First-principles data

With RPBE, we obtain for the (11-20) surface of CaPbTe2 in R-3m (6.8 Å film) a calculated band gap Eg of 0.4 eV.
With HSE, we obtain for Cu4SO in P-43m, cubic a calculated band gap Eg of 2.6 eV.
Calculations on an ultrathin sheet of HfZr3S8 in P-3m1, trigonal (1 ML) with HSE06@PBE yield a calculated band gap Eg of 2.1 eV.
With LDA, we obtain for an ultrathin sheet of AuBr (gold(I) bromide) in P42/ncm, tetragonal (1 ML) a calculated band gap Eg of 1.9 eV.
Calculations on FeMoAs2 in Pmn21 with r²SCAN yield a calculated band gap Eg of 0.0 eV.
With HSE06@PBE, we obtain for the chalcopyrite cadmium tin phosphide(110) surface (thickness t = 4.2 Å) a calculated band gap Eg of 2.0 eV. Experiment gives bulk CdSnP2 (chalcopyrite, I-42d) a band gap of 1.17 eV.
Calculations on the GaAlO3(100) surface in Pmn21, orthorhombic (thickness t = 7.7 Å) with HSEsol (remark: doubtful: the cells may differ in a second way, such as a distortion that only some of them made, so their differences needn't come from the stated change) yield a calculated band gap Eg of 4.2 eV. As measured, GaAlO3 (alloy, R-3c) has a band gap of 6.45 eV (film, XPS energy-loss onset).
With HSE06@PBE, we obtain for the (11-20) surface plane of BaCO3 (barium carbonate) in R3m, rhombohedral (thickness t = 5.4 Å) a calculated band gap Eg of 5.6 eV.
With HSE06@PBE, we obtain for rock-salt LiCl in Fm-3m a calculated band gap Eg of 7.9 eV. In experiments on it, the band gap is 9.4 eV (rock salt, mostly low-temperature values).
With GW (G0W0@PBE), we obtain for SnPbGe2Se4 in Pm a calculated band gap Eg of 0.8 eV.
Calculations on the (100) surface plane of FeNbO4 (iron(III) niobate) in Cmmm, orthorhombic (thickness t = 13.0 Å) with revPBE (remark: not the ground state) yield a calculated band gap Eg of 0.0 eV. In experiments on bulk FeNbO4 (phase not stated), the band gap is 2.05 eV (indirect, photoelectrolysis quantum efficiency).
With GGA-PBE, we obtain for a sheet of SnPb3TeSSe2 a calculated band gap Eg of 1.1 eV.
With HSEsol, we obtain for a sheet of BiAsSeTe2 a calculated band gap Eg of 1.1 eV.
With LAK, we obtain for an ultrathin sheet of In2TeSe a calculated band gap Eg of 2.0 eV.
With HSE06@PBE, we obtain for Sn2GeSeTe2 in P3m1 (remark: doubtful: the step to a band edge, which was taken from another method's bands, may not hold here) a calculated band gap Eg of 0.1 eV.
With HSE06@PBE, we obtain for zinc aluminate spinel in Fd-3m, cubic a calculated band gap Eg of 5.7 eV.